Simulation summary

Formula, Space group, Theory, Formation energy from the elements [eV/atom], lab value
ScNi4Sn, F-43m, r2SCAN meta-GGA, -0.38, -
Co₆Ni₅, "P1̄, #2", r2SCAN meta-GGA, 0.01, -
Ga₂O₄Pb, "Ama2, #40", r2SCAN meta-GGA, -1.85, -
CdSe₂Zn, "P4̄m2, #115", r2SCAN meta-GGA, -0.79, -
F₅GaMg, "C222₁, #20", r2SCAN meta-GGA, -3.29, -
GeOSc, "P4/nmm, #129", r2SCAN meta-GGA, -2.22, -
GeS₄Si, "I4̄, #82", r2SCAN meta-GGA, -0.57, -
Bi₃Hf₄Te, "Pmmn, #59", r2SCAN meta-GGA, -0.41, -
Gd2Tl, P63/mmc, r2SCAN meta-GGA, -0.39, -
GaGeNi₄, "Pmc2₁, #26", r2SCAN meta-GGA, -0.30, -
AgMg₇O₁₆V₈, "P1̄, #2", r2SCAN meta-GGA, -2.45, -
monoclinic CuO, -, r2SCAN+U, -0.80, "formation enthalpy -157.3 kJ/mol, or -0.8152 eV/atom (tenorite, 298 K)"
CrO₅₆P₁₆Zr₇, "P1̄, #2", PBE0, -2.71, -
NiO₅Ti₂, "Cmcm, #63", r2SCAN meta-GGA, -2.76, -
GaAl7P8, F-43m, r2SCAN+rVV10, -0.70, -
Bi₂S₅Sn₂, "P3̄m1, #164", HSE06+D3, -0.41, -
CuAu-type CuGaTe₂, -, HSE06 hybrid DFT, -0.42, "CuGaTe2 (I-42d): formation enthalpy -168.2 kJ/mol, or -0.4358 eV/atom"
Li₂C₂O₂N₈·4H₂O, "P1̄, #2", r2SCAN+D4, -0.59, -
cubic O₃SrTi, "Pm3̄m, #221", r2SCANh, -3.48, "formation enthalpy -1671 kJ/mol (298 K, Kubaschewski's thermochemical tables)"
ferberite (FeO₄W), "P2/c, #13", r2SCAN meta-GGA, -2.05, formation enthalpy -1155 kJ/mol (298 K)
Ag₃S₄Sb, "I4̄2m, #121", r2SCAN meta-GGA, -0.18, -
wurtzstannite Cu₂Se₄SiZn, -, HSEsol, -0.56, -
La11Ga20SbO48, F222, HSE06 hybrid DFT, -2.52, -
Cd₂Te₃Zn, "Cc, #9", rev-vdW-DF2, -0.40, -